First-principles data

| Compound | Symmetry | Case | Functional | Remark | Computed E_gap [eV] | experiment |
|---|---|---|---|---|---|---|
| trirutile magnesium ditantalate | - | - | PBE | - | 2.84 | band gap 4.28 eV (absorption edge in optical transmission) |
| Sn4P3 | R-3m | (10-11) surface, 3.5 Å film | PBE | - | 0.00 | - |
| cubic gallium(III) antimonide | - | - | HSE06 | - | 0.67 | band gap 0.67 eV (direct) |
| monoclinic ordered Mg0.5Zn0.5GeO3 | C2/c | - | HSE06@PBE | - | 4.15 | - |
| Pd6Ge2Si | P-62m | (10-10) surface, 11.6 Å film | PBE | - | 0.00 | - |
| cubic boron nitride | - | (110)-oriented surface, 7.7 Å thick | HSE03 | - | 3.60 | bulk BN (cubic, F-43m): band gap 6.1 eV |
| Mn4Co2CuAuAl8 | Fmmm | - | PBE | - | 0.00 | - |
| KYO2 | R-3m | - | HSE06@PBE | - | 5.81 | - |
| Ca12Bi2PSb3O3 | Fmm2 | - | HSE06 | - | 1.57 | - |
| Mg3P2 | Pn-3m | (111) surface, 3.5 Å film | HSE06@PBE | - | 2.06 | bulk Mg3P2 (Ia-3): band gap 1.6 eV (approximate value) |
| hexagonal CoAgCu2 | P-6m2 | (11-20)-oriented surface, 6.5 Å thick | r²SCAN | - | 0.00 | - |
| cubic perovskite YAlO3 | Pm-3m | - | PBEsol | - | 2.82 | - |
| tetragonal barium zirconium oxide | I4/mcm | - | PBEsol | - | 3.14 | BaZrO3 (perovskite, Pm-3m): band gap 5.0 eV (powder, optical spectroscopy) |
| GeSiN2O | Cm | - | PBEsol | - | 3.38 | - |
| Fe7Co5Ni2 | Cmmm | - | PBEsol | - | 0.00 | - |
| Cu2InAlO4 | C2/m | - | LDA | - | 1.11 | - |
| orthorhombic LaCo3Ni2 | Cmmm | - | LDA | - | 0.00 | - |
| α-quartz GeO2 | P3221 | - | HSE06@PBE | - | 5.46 | band gap 6.6 eV (hexagonal, quartz type) |
| orthorhombic FeCoNi | Imm2 | - | PW91 | - | 0.00 | - |
| tetragonal ordered AlP0.25As0.5Sb0.25 | P-42m | - | HSE06+D3(BJ)-ATM | - | 1.24 | - |
| rhombohedral GaAlSbBi | R3m | - | PBE | - | 0.00 | - |
| rock-salt PbTe | Fm-3m | - | LDA (VWN) | - | 0.63 | band gap 0.31 eV (cubic, 298 K) |
| TiTa2N3 | I4/mmm | (001) surface, 13.0 Å film | r²SCAN | - | 0.00 | - |
| monoclinic ordered Sn0.5Si0.5O2 | P2 | - | HSE03 | - | 4.03 | - |
| C14 HfAl2 | P6_3/mmc | - | r2SCAN+D3(BJ) | - | 0.00 | - |
| cubic PdAl2 | Fm-3m | (311)-oriented surface, 5.3 Å thick | r²SCAN | - | 0.00 | - |
| Al2AsSb | P-4m2 | (100) surface, 14.8 Å film | HSEsol | - | 1.15 | - |
| wurtzite SiGe | P63mc | (11-20) surface, 5.9 Å film, hydrogen-capped | r²SCAN | - | 2.45 | Si0.5Ge0.5 (alloy, amorphous): optical gap 1.43 eV (film, hydrogenated a-Si,Ge:H, about 50 at.% Ge, magnetron sputtered, Tauc plot) |
| rhombohedral InBP2 | R3m | - | revPBE+D3(BJ) | doubtful: the gap is so narrow that the bands may be crossed or inverted | 0.07 | - |
| monoclinic MgZn4CdO6 | Cm | - | HSE06@PBE | - | 2.51 | - |
| CdI2-type germanium(II) iodide | - | - | rev-vdW-DF2 | - | 1.90 | band gap 2.59 eV (optical measurement) |
| orthorhombic Pb2SnSe2Te | Imm2 | (010)-oriented surface, 9.3 Å thick | HSE06@PBE | - | 0.73 | - |